{"compound": "trigonal cesium hexafluorostannate", "space_group": "#164", "system": "(11-20) slab, 12.6 Å film", "method": "PBEsol", "surface energy [J/m^2]": 0.26}
{"compound": "cubic SiGe3C4", "space_group": "#215", "method": "HSE06", "computed largest E_g near the Fermi energy [eV]": 2.531, "computed E_LUMO − E_HOMO [eV]": 2.531}
{"compound": "rock-salt YS", "space_group": "Fm-3m", "system": "(001) surface, 13.8 Å film", "method": "PBE", "surface energy [J/m^2]": 0.52}
{"compound": "tetragonal CePd2Si2", "space_group": "#139", "system": "Al on the Si site, under -1.6% of biaxial strain in the (001) plane, 1 in 10", "method": "SevenNet-l3i5 (machine-learned potential)", "substitutional energy [eV]": 0.37}
{"compound": "Al2AsP", "space_group": "P-4m2", "system": "neutral As-on-P antisite, 32-atom cell", "method": "PBEsol", "average outward relaxation of the first-neighbor shell around the defect [Å]": 0.064, "maximum atomic displacement in the host lattice [Å]": 0.064}
{"compound": "Mg4ZnCdO6", "space_group": "Cm", "method": "SevenNet-l3i5 (machine-learned potential)", "Voigt–Reuss–Hill shear modulus [GPa]": 39.52, "E_Hill [GPa]": 106.0, "highest Γ-point phonon frequency of the simulation cell [cm⁻¹]": 555.3, "alloy formation enthalpy from the P31m parent compounds Mg5ZnO6 and ZnCd5O6 [meV atom⁻¹]": 4.023, "Hill-averaged Poisson ratio": 0.341, "longitudinal sound velocity v_l (polycrystalline) [km/s]": 6.432}
{"compound": "matlockite (PbFCl)", "system": "(100) slab, 6.0 Å film", "method": "HSE06@PBE", "ionisation energy [eV]": 6.78}
{"compound": "hexagonal copper indium sulfide", "space_group": "#194", "system": "(11-20) slab, 5.9 Å film", "method": "PBE", "ionisation energy [eV]": 5.53, "observed": "CuInS2 (I-42d): ionisation energy = 5.05 eV"}
{"compound": "rhombohedral In2SeS", "space_group": "#160", "system": "2D slab, 3 layers", "method": "PBE0@PBE", "remark": "doubtful", "ionisation energy [eV]": 6.14}
{"compound": "tetragonal neodymium cuprate", "space_group": "#139", "system": "(100) slab, 3.9 Å film", "method": "PBEsol", "average distance from each atom to its closest neighbor [Å]": 2.075, "separation of the film's two opposite outermost atomic planes [Å]": 2.042, "shortest interatomic distance [Å]": 1.949}
{"compound": "InN", "space_group": "F-43m", "method": "PBEsol", "average volume per atom [Å³/atom]": 15.4, "observed": "InN (P63mc): volume = 15.39 Å³/atom (diffraction)"}
{"compound": "wurtzite MgO", "space_group": "P63mc", "system": "(11-20) surface, 6.6 Å film", "method": "LDA", "remark": "doubtful: it includes the strain energy of another functional's geometry", "surface energy [J/m^2]": 1.68, "observed": "MgO (Fm-3m): mean surface energy = 1.15 J/m² (surface enthalpy, heat of solution)"}
{"compound": "tetragonal Y2InCu", "space_group": "#123", "method": "rVV10", "mean density of states in a window of roughly ±0.4 eV centred on E_F [states/eV per atom]": 0.887, "Voigt–Reuss–Hill shear modulus [GPa]": 30.17, "E_Hill [GPa]": 78.35, "alloy formation enthalpy from the Pm-3m parent compounds YCu and YIn [meV atom⁻¹]": 65.26, "Hill-averaged Poisson ratio": 0.298, "longitudinal sound velocity v_l (polycrystalline) [km/s]": 4.169}
{"compound": "α-SnO", "space_group": "P4/nmm", "system": "sheet, 4 layers", "method": "LDA", "ionisation energy [eV]": 4.36, "observed": "SnO (P4/nmm): ionisation energy = 4.65 eV (film, p-type, measured in air, photoelectron spectroscopy in air)"}
{"compound": "cubic tricesium hexafluoroaluminate", "system": "(110) slab, 9.8 Å film", "method": "r2SCAN", "surface energy [J/m^2]": 0.33}
{"compound": "C14 Laves phase TaFe2", "method": "PBEsol", "remark": "doubtful", "mean density of states in a window of roughly ±0.4 eV centred on E_F [states/eV per atom]": 1.272, "spin polarisation of the electronic states near the Fermi level [%]": -0.13, "highest spin moment of any atom [μ_B]": 0.817}